Computed values

GaAl15Si8Se8 [C2] by r2SCANh -> calculated band gap E_g 1.92 eV
LuBiO4 [P2/c] by r²SCAN -> calculated band gap E_g 0.97 eV
La2GaN3 [C2/c] by an optimally tuned hybrid with spin-orbit coupling -> calculated band gap E_g 2.60 eV
Ge2S [Cmcm] by HSE -> calculated band gap E_g 0.40 eV
Bi4MgO9 [P2/c] by HSE -> calculated band gap E_g 2.38 eV
Ag12Zn11In12HfSe36 [P1] by HSE -> calculated band gap E_g 0.47 eV
Na2Mg(CO3)2 [R-3] by GW (G0W0 from r2SCAN) -> calculated band gap E_g 8.83 eV
CaPb7Ti8O24 [Pm-3m] by HSE -> calculated band gap E_g 2.70 eV
FeSi4P4 [P1] by DD-r2SCANH -> calculated band gap E_g 1.75 eV [experiment: band gap = 1.18 eV (powder, diffuse reflectance)]
GdUTe6 [Amm2] by r2SCAN+rVV10 -> calculated band gap E_g 0.00 eV
Sr3MgSi2O8 [C2/c] by HSE -> calculated band gap E_g 6.58 eV [experiment: Sr3MgSi2O8 (monoclinic P21/a, P21/c): band gap = 5.96 eV (powder, diffuse reflectance spectroscopy)]
CuGa5Se8 [P-42m] by DD-RSH-CAM with spin-orbit coupling -> calculated band gap E_g 1.91 eV
Y4HgS2 [Cmcm] by GGA-PBEsol -> calculated band gap E_g 0.00 eV
thortveitite-type Sc2Ge2O7 by HSE -> calculated band gap E_g 6.29 eV
beta-Sr2GeN2 by r²SCAN -> calculated band gap E_g 0.00 eV
LaSbO4 [P21/c] by HSE -> calculated band gap E_g 4.08 eV